Q: What does PET-OMat-S (machine-learned potential) give for intermetallic YScPdAg (Amm2, no. 38)?
A: The Hill shear modulus is 22.55 GPa, the modulus of elasticity (Hill average) is 61.58 GPa, the νH is 0.365, the longitudinal sound velocity vl (polycrystalline) is 4.006 km/s, the transverse wave speed cT in a polycrystalline solid is 1.845 km/s and the Debye temperature from elastic constants is 221.5 K.

Task: estimate the MACE-MPA-0 (machine-learned potential) result for intermetallic Mo3Co (Cmmm, no. 65).
Answer: Hill shear modulus 89.85 GPa, modulus of elasticity (Hill average) 244.0 GPa, νH 0.358, longitudinal sound velocity vl (polycrystalline) 6.385 km/s, transverse wave speed cT in a polycrystalline solid 3.002 km/s and Debye temperature from elastic constants 413.1 K

Q: What does HSE give for Ag2ZrF6 (P-31m) (remark: doubtful: the cell is unstable against strain in DFT)?
A: The Hill shear modulus is 8.01 GPa, the modulus of elasticity (Hill average) is 22.79 GPa, the elastic stiffness coefficient c11 is 56.92 GPa, the elastic stiffness coefficient c12 is 41.30 GPa, the elastic stiffness coefficient c13 is 45.39 GPa and the elastic stiffness coefficient c33 is 63.23 GPa.

Task: estimate the MACE-MPA-0 (machine-learned potential) result for Hf4AsGeN2 (P-6m2, no. 187).
Answer: Hill shear modulus 64.73 GPa, modulus of elasticity (Hill average) 170.6 GPa, elastic stiffness coefficient c11 206.9 GPa, elastic stiffness coefficient c12 112.0 GPa, elastic stiffness coefficient c13 130.5 GPa and elastic stiffness coefficient c33 258.8 GPa

Task: estimate the MACE-MPA-0 (machine-learned potential) result for CoNi3Mn2 (P3m1).
Answer: Hill shear modulus 82.77 GPa, modulus of elasticity (Hill average) 214.2 GPa, elastic stiffness coefficient c11 311.8 GPa, elastic stiffness coefficient c12 124.8 GPa, elastic stiffness coefficient c13 81.29 GPa and elastic stiffness coefficient c33 361.9 GPa

Q: What does PET-MAD-S 1.6 (machine-learned potential) give for intermetallic SrPdAuAg (I-4m2, no. 119)?
A: The Hill shear modulus is 11.49 GPa, the modulus of elasticity (Hill average) is 32.70 GPa, the elastic stiffness coefficient c11 is 79.04 GPa, the elastic stiffness coefficient c12 is 62.09 GPa, the elastic stiffness coefficient c13 is 68.25 GPa and the elastic stiffness coefficient c33 is 93.70 GPa.

Q: What does GGA-PBEsol give for intermetallic Hf2Sn (P63/mmc, no. 194)?
A: The Hill shear modulus is 57.88 GPa, the modulus of elasticity (Hill average) is 150.2 GPa, the elastic stiffness coefficient c11 is 212.9 GPa, the elastic stiffness coefficient c12 is 106.4 GPa, the elastic stiffness coefficient c13 is 53.71 GPa and the elastic stiffness coefficient c33 is 259.0 GPa.

Q: What does r²SCAN give for strontium selenide (SrSe) (P63/mmc, no. 194)?
A: The Hill shear modulus is 27.54 GPa, the modulus of elasticity (Hill average) is 68.34 GPa, the elastic stiffness coefficient c11 is 75.82 GPa, the elastic stiffness coefficient c12 is 30.20 GPa and the elastic stiffness coefficient c13 is 20.74 GPa.

Task: estimate the GGA-PBEsol result for MgHfSiO5 (Cc, no. 9).
Answer: Hill shear modulus 63.10 GPa, modulus of elasticity (Hill average) 159.5 GPa, νH 0.264, longitudinal sound velocity vl (polycrystalline) 6.097 km/s and transverse wave speed cT in a polycrystalline solid 3.452 km/s

Q: What does GGA-PBEsol give for Na4Au2PAs (Amm2, no. 38)?
A: The Hill shear modulus is 16.85 GPa, the modulus of elasticity (Hill average) is 43.48 GPa, the νH is 0.290, the longitudinal sound velocity vl (polycrystalline) is 3.180 km/s and the transverse wave speed cT in a polycrystalline solid is 1.728 km/s.

Task: estimate the PET-MAD-S 1.6 (machine-learned potential) result for intermetallic NbTa2W3 (P4/mmm, no. 123).
Answer: Hill shear modulus 58.41 GPa, modulus of elasticity (Hill average) 157.9 GPa, elastic stiffness coefficient c11 245.9 GPa, elastic stiffness coefficient c12 142.6 GPa, elastic stiffness coefficient c13 142.9 GPa and elastic stiffness coefficient c33 245.2 GPa

Task: estimate the SevenNet-0 (machine-learned potential) result for WNbGe2Si2 (Cm, no. 8).
Answer: Hill shear modulus 49.74 GPa, modulus of elasticity (Hill average) 135.3 GPa, νH 0.360, longitudinal sound velocity vl (polycrystalline) 5.117 km/s, transverse wave speed cT in a polycrystalline solid 2.391 km/s and Debye temperature from elastic constants 323.5 K

Q: What does PET-OMAD-S (machine-learned potential) give for Na8Se3O (Pm-3m, no. 221)?
A: The Hill shear modulus is 13.42 GPa, the modulus of elasticity (Hill average) is 34.49 GPa, the maximum zone-centre vibrational frequency of the computational cell is 249.4 cm^-1, the νH is 0.286, the longitudinal sound velocity vl (polycrystalline) is 4.105 km/s and the transverse wave speed cT in a polycrystalline solid is 2.249 km/s.

Q: What does r²SCAN give for alpha-beryllium oxide?
A: The Hill shear modulus is 164.6 GPa, the modulus of elasticity (Hill average) is 395.6 GPa, the elastic stiffness coefficient c11 is 454.4 GPa, the elastic stiffness coefficient c12 is 122.5 GPa, the elastic stiffness coefficient c13 is 85.60 GPa and the elastic stiffness coefficient c33 is 492.7 GPa.
Experimentally, BeO (P63mc) has a shear modulus of 167 GPa (wurtzite), a Young's modulus of 345 GPa (sintered ceramic), a C11 of 470 GPa (bromellite), a C12 of 125 GPa (from X-ray data), a C13 of 88.48 GPa (single crystal, 300 K) and a C33 of 494 GPa (bromellite).

Q: What does PET-OMAD-S (machine-learned potential) give for intermetallic TaNbW8Mo2 (Cm, no. 8)?
A: The Hill shear modulus is 104.5 GPa, the modulus of elasticity (Hill average) is 277.4 GPa, the maximum zone-centre vibrational frequency of the computational cell is 253.2 cm^-1, the alloy formation enthalpy from the Amm2 parent compounds NbW4Mo and TaW4Mo is 0.310 meV per atom, the νH is 0.327 and the longitudinal sound velocity vl (polycrystalline) is 4.914 km/s.

Task: estimate the PET-MAD-S 1.6 (machine-learned potential) result for AlInGaBSbAs3 (Pm, no. 6).
Answer: Hill shear modulus 41.29 GPa, modulus of elasticity (Hill average) 103.0 GPa, maximum zone-centre vibrational frequency of the computational cell 539.9 cm^-1, alloy formation enthalpy from the Pm parent compounds AlInGaBAs4 and AlInGaBSb4 -10.27 meV per atom, νH 0.248 and empirical-model Hv 6.234 GPa

Task: estimate the PET-MAD-S 1.6 (machine-learned potential) result for intermetallic Pt4AuCu (P4/mmm, no. 123).
Answer: Hill shear modulus 51.71 GPa, modulus of elasticity (Hill average) 142.7 GPa, elastic stiffness coefficient c11 303.4 GPa, elastic stiffness coefficient c12 145.3 GPa, elastic stiffness coefficient c13 161.4 GPa and elastic stiffness coefficient c33 248.7 GPa

Q: What does SevenNet-l3i5 (machine-learned potential) give for ScZrNi2 (Amm2)?
A: The Hill shear modulus is 22.20 GPa, the modulus of elasticity (Hill average) is 62.57 GPa, the νH is 0.409, the longitudinal sound velocity vl (polycrystalline) is 4.804 km/s, the transverse wave speed cT in a polycrystalline solid is 1.884 km/s and the Debye temperature from elastic constants is 248.1 K.

Q: What does PET-OMAD-S (machine-learned potential) give for Cu3TaS2Te2 (Cmm2, no. 35)?
A: The Hill shear modulus is 23.76 GPa, the modulus of elasticity (Hill average) is 58.84 GPa, the νH is 0.238, the longitudinal sound velocity vl (polycrystalline) is 3.299 km/s, the transverse wave speed cT in a polycrystalline solid is 1.933 km/s and the Debye temperature from elastic constants is 225.8 K.

Q: What does PET-OMat-S (machine-learned potential) give for intermetallic MnCrAl (P4/nmm, no. 129)?
A: The Hill shear modulus is 110.6 GPa, the modulus of elasticity (Hill average) is 273.5 GPa, the elastic stiffness coefficient c11 is 307.7 GPa, the elastic stiffness coefficient c12 is 102.9 GPa, the elastic stiffness coefficient c13 is 118.6 GPa and the elastic stiffness coefficient c33 is 261.5 GPa.

Q: What does PET-OMat-S (machine-learned potential) give for intermetallic VAl2 (Cmmm, no. 65)?
A: The Hill shear modulus is 69.68 GPa, the modulus of elasticity (Hill average) is 175.3 GPa, the νH is 0.258, the longitudinal sound velocity vl (polycrystalline) is 7.327 km/s, the transverse wave speed cT in a polycrystalline solid is 4.187 km/s and the Debye temperature from elastic constants is 566.6 K.

Task: estimate the PET-MAD-S 1.6 (machine-learned potential) result for Li2InAlSe3S (Cm, no. 8).
Answer: Hill shear modulus 19.66 GPa, modulus of elasticity (Hill average) 50.73 GPa, maximum zone-centre vibrational frequency of the computational cell 421.2 cm^-1, alloy formation enthalpy from the I-42m parent compounds Li2InAlSe4 and Li2InAlS4 1.899 meV per atom, νH 0.290 and longitudinal sound velocity vl (polycrystalline) 4.218 km/s

Task: estimate the MACE-MPA-0 (machine-learned potential) result for CoZn (Pm-3m).
Answer: Hill shear modulus 52.88 GPa, modulus of elasticity (Hill average) 142.7 GPa, elastic stiffness coefficient c11 177.2 GPa, elastic stiffness coefficient c12 147.9 GPa, elastic stiffness coefficient c44 115.3 GPa and νH 0.349

Task: estimate the PET-OMat-S (machine-learned potential) result for intermetallic Ca2CuNi2 (Immm, no. 71).
Answer: Hill shear modulus 32.54 GPa, modulus of elasticity (Hill average) 83.69 GPa, νH 0.286, longitudinal sound velocity vl (polycrystalline) 4.812 km/s, transverse wave speed cT in a polycrystalline solid 2.634 km/s and Debye temperature from elastic constants 330.7 K